First-principles data

Ga3AlBAs5 (space group Imm2) by HSE03 -> calculated smallest direct gap 1.113 eV
Ba2ICl3 (space group Cm, no. 8) by GW (G0W0@PBEsol) -> calculated smallest direct gap 6.070 eV
Sr2Se3 (space group I4_1md, no. 109), at 3 GPa by mBJ -> calculated smallest direct gap 0.932 eV
alpha-V2O5 (space group Pmmn), +3% biaxial strain in the (100) plane, other dimensions held by r2SCANh -> calculated smallest direct gap 3.456 eV; vs experimental value: unstrained V2O5 (Pmmn): smallest direct gap = 2.3 eV (powder, diffuse reflectance)
BaAgAuF6 (space group C2, no. 5) by DFT (LDA) (remark: doubtful: the gap is so narrow that the bands may be crossed or inverted) -> calculated smallest direct gap 0.383 eV
KSrAs (space group F-43m, no. 216), lattice parameters set to KSrP values by QSGW -> calculated smallest direct gap 2.724 eV
InAl2P2As (space group P3m1, no. 156) by DFT-HSE06 -> calculated smallest direct gap 1.934 eV
LiZnAsO4 (space group I-4, no. 82) by DFT-HSE06 -> calculated smallest direct gap 5.534 eV
Ga3BP4 (space group R3m), -1% uniaxial strain along [0001] by evGW@r2SCAN -> calculated smallest direct gap 1.748 eV
beta-SeO2 (space group Pmc21), +0.8% biaxial strain in the (001) plane by GW (G0W0@r2SCAN) -> calculated smallest direct gap 5.861 eV
CaCdC4N4S4 (space group C2, no. 5) by DSH -> calculated smallest direct gap 5.783 eV
VMnAl2 (space group F-43m, no. 216), uniaxial strain ∥ [110]: -1% by DFT (LDA) -> calculated smallest direct gap 0.515 eV
AlSbO4 (space group Cmcm, no. 63), lattice parameters set to AlAsO4 values by evGW0@r2SCAN -> calculated smallest direct gap 4.183 eV
Al5N2P3 (space group R3m, no. 160), lattice parameters set to Ga5N2P3 values by evGW@r2SCAN -> calculated smallest direct gap 1.341 eV
YWN3 (space group Pm, no. 6), biaxially strained by +2.4% in the (001) plane by B1WC -> calculated smallest direct gap 2.149 eV
Li7TaO6 (space group R3, no. 146), uniaxial strain ∥ [0001]: -1.2% by DFT-HSE06 -> calculated smallest direct gap 6.346 eV
InGa3Al3P7 (space group R3m, no. 160), lattice parameters set to InGa3Al3As7 values by HSEsol -> calculated smallest direct gap 1.449 eV
KC2S2 (space group I4/mmm, no. 139) by HSE12 -> calculated smallest direct gap 2.770 eV
PbB2GeO6 (space group R-3, no. 148) by DFT-HSE06 -> calculated smallest direct gap 6.040 eV
BiAlO3 (space group R-3, no. 148), lattice parameters set to BiGaO3 values by HSE06+D3(BJ) -> calculated smallest direct gap 4.516 eV
BaMgAg2V2O8 (space group P-3, no. 147) by PBEsol+U -> calculated smallest direct gap 3.006 eV
HgPtCl6 (space group C2/m, no. 12), uniaxial strain ∥ [001]: +3% by r2SCAN+D3(BJ) -> calculated smallest direct gap 1.585 eV
Rb2CdF4 (space group I4/mmm) by HSE12 -> calculated smallest direct gap 7.601 eV
CdIn2Te2Se2 (space group C2, no. 5) by DFT-HSE06 -> calculated smallest direct gap 1.561 eV